Computed values

monoclinic ordered GaSbSe1.5Te1.5 [P2/m] / rVV10 / mean atomic volume: 28.6 Å3/atom
rhombohedral HfLu2SrO6 [R-3], biaxially strained by +2% in the (0001) plane / PBEsol / mean atomic volume: 15.1 Å3/atom
tetragonal ZnMg2O3 [I4/mmm], biaxially strained by +1% in the (100) plane / rigid-ion Morse (force field) / mean atomic volume: 9.5 Å3/atom
cubic SiO2 [Ia-3d], biaxially strained by -0.75% in the (111) plane / PBEsol / mean atomic volume: 17.2 Å3/atom [experiment: unstrained SiO2 (P3221): volume = 12.55 Å³/atom (diffraction)]
cubic ZnRu2Mo [Fm-3m] / AM05 / mean atomic volume: 13.7 Å3/atom
monoclinic C6N6O3 [P21] / HSE06+D3 / mean atomic volume: 13.4 Å3/atom
tetragonal Sn4CdSe5 [I4/m], pressure: 4.5 GPa / PET-MAD-S 1.6 (machine-learned potential) / mean atomic volume: 24.6 Å3/atom
monoclinic GeH2F2 [C2/m] / r²SCAN+rVV10 (remark: doubtful) / mean atomic volume: 13.5 Å3/atom
tetragonal Al4NiPtRu2 [P4mm] / HSE06 / mean atomic volume: 13.1 Å3/atom
tetragonal AlAuCu2 [P4/mmm] / PBEsol / mean atomic volume: 13.5 Å3/atom
trigonal ordered ZnSe0.5Te0.5 [P3m1] / Stillinger-Weber (force field) / mean atomic volume: 25.6 Å3/atom
TiRh3 [Pm-3m], +2.4% biaxial strain in the (110) plane / r2SCAN / mean atomic volume: 14.5 Å3/atom [experiment: unstrained TiRh3 (Pm-3m): volume = 13.96 Å³/atom (diffraction)]